RbC2N2Br [C2/m, No. 12], (001)-plane biaxial strain: -1.5%
functional: PBEsol
lattice constant a: 7.784 Å
lattice constant b: 4.562 Å
lattice constant c: 9.626 Å
density: 2.158 g/cm³
mean distance to the nearest neighbour: 1.627 Å
shortest distance from Br to its first shell of neighbours: 2.097 Å

ordered Mg2.5Cd0.5Zn2Sn [I4/mmm, No. 139], (001)-plane biaxial strain: +0.8%
functional: HSE06
theoretical band gap: 0.0 eV

W8Hg [I4/mmm, No. 139], uniaxial strain ∥ [001]: +1.2%
functional: r2SCAN
density of states within about 0.2 eV of the Fermi level: 0.696 states/eV per atom
energy relative to the unstrained cell: 2.343 meV/atom
uniaxial stress, positive in tension: 3.814 GPa

MgZnSb2O7 [C2, No. 5]
functional: r2SCAN
volume: 14 Å³/atom

1T-tantalum(IV) selenide [P-3m1, No. 164], uniaxial strain ∥ [1-100]: -1%
functional: r2SCAN+rVV10
volume: 22 Å³/atom
experiment: unstrained TaSe2 (P63/mmc): volume = 21.75 Å³/atom (diffraction)

Mo2RhPt [Pmmm, No. 47]
functional: BEEF-vdW
remark: without LO-TO splitting
highest zone-center phonon: 214 cm-1

ordered TiI0.5Cl0.5Br2 [Pm, No. 6]
functional: r2SCAN+D3(BJ)
lowest optical phonon at the zone centre (negative if imaginary): 43.15 cm⁻¹

CuAu2SbSe4 [I-4, No. 82]
functional: PBEsol
density of states within about 0.4 eV of the Fermi level: 0.438 states/eV per atom
shear modulus (Hill average): 13.63 GPa
Young's modulus (Hill average): 38.33 GPa
highest zone-centre vibration of the computed cell: 199.5 cm⁻¹
Poisson's ratio (Hill average): 0.406
longitudinal speed of sound in a polycrystal: 3.386 km/s

CdAl4P4Te [R3m, No. 160], uniaxial strain ∥ [11-20]: -2%
functional: HISS
theoretical band gap: 0.8 eV

La2CrMoO8 [C2], +3% uniaxial strain along [001]
functional: PBEsol0
largest spin moment on one atom: 1.855 μB

LaYCdZn [P4mm, No. 99]
functional: r2SCAN
resistivity times mean free path, ρλ (in the basal plane): 16.94 10⁻¹⁶ Ω m²
resistivity times mean free path, ρλ (along c): 20.41 10⁻¹⁶ Ω m²

ordered Zr1.5Ti0.5PS2 [Pm, No. 6]
functional: rev-vdW-DF2
volume: 20 Å³/atom

Ru3RhSn8 [P422, No. 89]
functional: SevenNet-0 (machine-learned potential)
bulk modulus: 106 GPa

Zr4CN [Cmmm, No. 65], (010)-plane biaxial strain: +1%
functional: TM
volume: 17 Å³/atom

MgAgZn2Se4 [I-42m, No. 121]
functional: PET-OMAD-S (machine-learned potential)
remark: without LO-TO splitting
highest zone-center phonon: 289 cm-1

Ge3C [P3m1, No. 156]
functional: PBEsol
lowest optical phonon at the zone centre (negative if imaginary): -371.2 cm⁻¹

Mg2Sc6CO [Fm-3m, No. 225]
functional: WC
density of states within about 0.2 eV of the Fermi level: 1.128 states/eV per atom

VFe [Pm-3m, No. 221]
functional: PBEsol+SOC
density of states within about 0.2 eV of the Fermi level: 1.352 states/eV per atom
largest spin moment on one atom: 0.906 μB
largest orbital moment on one atom, in size: 0.014 μB
experiment: ordered moment = 1.14 μB (CsCl type, ordered, for Fe, approximate, derived from sublattice moments of 80% ordered sample)

ZnCd4In2S8 [I-4m2]
functional: PBEsol+D3
remark: doubtful: it includes the strain energy of another functional's geometry
energy of mixing from Zn5In2S8 and Cd5In2S8 in the I-4m2 structure: 1.598 meV/atom

BeZn5S4Te2 [P3m1, No. 156]
functional: r2SCAN
electron effective mass: 0.19 m_e

MgHfIrGa [F-43m, No. 216]
functional: TM
electron effective mass: 1.45 m_e

Zr2Ru3Sn [P-3m1]
functional: HSE06
theoretical smallest direct gap: 0.776 eV
hole mass (harmonic mean over directions): 0.204 m_e

CdZn5SSe5 [Cm]
functional: PBEsol
volume: 23 Å³/atom

FePt2Cd [P4/mmm, No. 123]
functional: r2SCAN
density: 14.88 g/cm³
mean distance to the nearest neighbour: 2.693 Å
lattice constant a: 2.899 Å
lattice constant c: 7.416 Å
mean distance from the Cd site to its 12 nearest neighbours: 2.908 Å